First-principles data

| Crystal | Symmetry | lab value | Theory | V/N [Å³ per atom] |
|---|---|---|---|---|
| tetragonal Ga2GeSe | I-42d | - | AM05 | 23.8 |
| tetragonal MnFe4Ni5 | P4/m | - | PBEsol | 10.8 |
| monoclinic MgZn3Cd2S2Se4 | Cm | - | PBEsol | 23.7 |
| cubic BaSi2 | P4_332 | BaSi2 (P-3m1): volume 25.20 Å³/atom (diffraction) | PBEsol | 24.9 |
| Y3CBi | P63/mmc | - | SevenNet-l3i5 (machine-learned potential) | 25.1 |
| tetragonal MnCoFe3Ni3 | I4mm | - | MACE-MPA-0 (machine-learned potential) | 11.5 |
| tetragonal MoPt2Ag | P4/mmm | - | r2SCAN+SOC | 15.7 |
| Sc2In4TeS7 | Pm | - | r2SCAN+D3(BJ) | 25.6 |
| monoclinic SrV2MoO8 | C2/m | - | SevenNet-0 (machine-learned potential) | 15.8 |
| orthorhombic Ba2Y2SbAs | Cmcm | - | r2SCAN | 34.0 |
| Rb2BaCd2Se3S | Cm | - | PET-MAD-S 1.6 (machine-learned potential) | 33.8 |
| CsCl-type VRu | - | volume 13.50 Å³/atom (diffraction) | SevenNet-l3i5 (machine-learned potential) | 13.7 |
| monoclinic Mn2PtNi3 | P2/m | - | MACE-MPA-0 (machine-learned potential) | 12.8 |
| hexagonal Ca3Bi2Sb | P6_3/mcm | - | PBEsol | 33.0 |
| Cu2ZnSnS4 | I-42m | Cu2ZnSnS4 (I-4): volume 20.02 Å³/atom (293 K, diffraction) | PET-MAD-S 1.6 (machine-learned potential) | 19.9 |
| hexagonal BaPd2Ge | P6_3/mmc | - | PBEsol | 22.8 |